DFT results

We ran optB88-vdW on orthorhombic ordered TiCl1.5I1.5 (space group Amm2) (uniaxial strain ∥ [100]: +1%, transverse dimensions constant) and found that its largest on-site spin moment is 0.001 μ_B. When orthorhombic Eu2PbBi2 (space group Ibam) is calculated with PBE+U, the largest on-site spin moment is 6.760 μ_B. We ran r²SCAN on CaCr2Si2O8 (space group P-3c1) and found that its largest on-site spin moment is 2.800 μ_B. When monoclinic V7TlO12 (space group C2/m) is calculated with PBE+U, the largest on-site spin moment is 1.960 μ_B. We ran WC on a two-dimensional crystal of VSSe (fixed MoSSe cell) and found that its largest on-site spin moment is 0.799 μ_B. When MgNi6Si6 (space group P6/mmm) is calculated with PBE, the largest on-site spin moment is 0.000 μ_B. We ran r²SCAN on monoclinic LuRe2FeO8 (space group P2/c) and found that its largest on-site spin moment is 3.790 μ_B. We ran PBE+U on a two-dimensional crystal of CdMnCl4 (in-plane uniaxial ε = +2%, ⊥ shortest lattice translation) and found that its largest on-site spin moment is 4.644 μ_B. We ran PBE on cubic HfNiGe (space group F-43m) (fixed HfNiSn cell) and found that its largest on-site spin moment is 0.000 μ_B. When monoclinic LuMnPb4 (space group P2/m) is calculated with PBE, the largest on-site spin moment is 3.550 μ_B. We ran PBE on orthorhombic SrNiIn4 (space group Cmcm) and found that its largest on-site spin moment is 0.000 μ_B. When trigonal LiFeS2 (space group P-3m1) is calculated with WC, the largest on-site spin moment is 0.888 μ_B. We ran r²SCAN on LiNiSn2O6 (space group C2/c) and found that its largest on-site spin moment is 1.060 μ_B. When orthorhombic Mn2SeSO8 (space group Amm2) (FM) is calculated with PBEsol+U, the largest on-site spin moment is 4.221 μ_B. When monoclinic FeNiCl4 (space group C2/m) (+1.6% axial strain in the [010] direction) is calculated with rev-vdW-DF2, the largest on-site spin moment is 3.547 μ_B, the E(ε) − E(0) is 0.905 meV atom⁻¹ and the axial stress under uniaxial loading (tensile positive) is 1.097 GPa. We ran PBEsol on tetragonal EuNb2O6 (space group P4/mmm) and found that its largest on-site spin moment is 6.416 μ_B. When Na2FeF5 (space group C2/c) is calculated with PBE+U, the largest on-site spin moment is 4.420 μ_B. We ran PBEsol on tetragonal Sr2TiMnO6 (space group P4/mmm) (remark: not the ground state) and found that its largest on-site spin moment is 2.589 μ_B. When orthorhombic ZrCr6Ga2Al4 (space group Immm) is calculated with PBE, the largest on-site spin moment is 0.060 μ_B. When tetragonal Cs2CoO2 (space group I4/mmm) is calculated with PBEsol, the largest on-site spin moment is 2.264 μ_B. When CuGeVO4 (space group Cmcm) is calculated with r²SCAN, the largest on-site spin moment is 1.920 μ_B. We ran PW91 on tetragonal Na2CoMnO4 (space group I-4m2) and found that its largest on-site spin moment is 3.535 μ_B. When KCoAlF6 (space group Imma) is calculated with r²SCAN, the largest on-site spin moment is 2.770 μ_B. We ran PBE+U on triclinic SrMnV3O10 (space group P-1) and found that its largest on-site spin moment is 2.870 μ_B. When unstrained RbFeMo2O8 (P-3) is measured, the ordered moment is 3.9 μB (for Fe, 2 K, neutron diffraction). We ran LDA on trigonal RbFeMo2O8 (space group P-3m1) (+1.5% axial strain in the [1-100] direction) and found that its largest on-site spin moment is 0.886 μ_B, its E(ε) − E(0) is 0.987 meV atom⁻¹ and its axial stress under uniaxial loading (tensile positive) is 1.479 GPa. We ran r²SCAN on Rb2CoZnF6 (space group P4/mmm) and found that its largest on-site spin moment is 2.760 μ_B. We ran PBE on trigonal Co3MnFeSi3 (space group P-31m) and found that its largest on-site spin moment is 2.760 μ_B. When FePO4 (Pnma) is measured, the ordered moment is 4.15 μB (for Fe, at 2 K, by neutron diffraction, on a powder). We ran LDA on FePO4 (space group P6422) (remark: not the ground state) and found that its largest on-site spin moment is 3.848 μ_B. When rhombohedral TiVO3 (space group R-3) ((0001)-plane biaxial strain: +2%) is calculated with rSCAN (remark: not the ground state), the largest on-site spin moment is 2.118 μ_B. When trigonal ordered Mg0.5Cd0.5Co2O3 (space group P3m1) ((0001)-plane biaxial strain: +2.25%) is calculated with PW91, the largest on-site spin moment is 2.614 μ_B. When monoclinic Cr2TiS4 (space group C2/m) (+1% axial strain in the [001] direction) is calculated with HSE06, the largest on-site spin moment is 2.785 μ_B. We ran PBEsol on cubic K3MoCl6 (space group Fm-3m) and found that its largest on-site spin moment is 2.282 μ_B.